We ran DFT (LDA) on NaCl-type SnAs and found that its calculated band gap Eg is 0.00 eV.
When Ge2N2O(0 1 0) (Cmc21) (thickness t = 8.8 Å) is calculated with DFT-PBE, the calculated Eg (direct) is 1.562 eV.
When P replacing Se in 1T-TiSe2 (12.5% P-doped) is calculated with PBE+D3(BJ), the DOS near EF (about ±0.4 eV) is 0.315 states/eV per atom.
We ran DFT-PBE on Zr2Hf2CN3(11-20) (R3m) (thickness t = 6.4 Å) and found that its work function Φ is 3.24 eV.
We ran DFT-PBE on IrTe2(0 0 1) (C2/m) (thickness t = 9.0 Å) and found that its work function Φ is 4.46 eV. Experiment gives IrTe2 (P-3m1) a work function of 5.3 eV (single crystal, (001) face, 298 K, photoemission secondary-electron edge).
When Cr replacing W in MoWSe2S2 (P-6m2) (substituted fraction x = 1/4) is calculated with rev-vdW-DF2 (remark: doubtful), the substitution energy E_sub is 0.68 eV.
When ordered AgAl0.5In0.5 (Pmm2) is calculated with PBE+D3, the DOS near EF (about ±0.4 eV) is 0.294 states/eV per atom.
We ran revPBE on a slab cut parallel to the (0001) plane of Te (approximately 12 Å thick, with Se on the outermost Te sites) (remark: doubtful) and found that its DOS near EF (about ±0.2 eV) is 0.084 states/eV per atom.
When the (10-10) surface of wurtzite AlP (P63mc) (6.7 Å film) is calculated with MS2 (remark: doubtful: it includes the strain energy of another functional's geometry), the surface energy is 0.92 J m⁻².
When neutral Al on the Ga site (next to 4 N) in Al2Ga2N3P (Pmm2) (32 atoms per supercell, pure elements as reference) is calculated with DFT (LDA), the formation enthalpy is -1.75 eV.
When the (001) surface of In (Fm-3m) (9.5 Å film) is calculated with DFT-PBE, the work function Φ is 3.86 eV. Experiment gives In (I4/mmm) a work function of 4 eV.
When a sheet of NbSSe (R3m) (4 layers) is calculated with optB88-vdW (remark: doubtful), the work function Φ is 5.90 eV.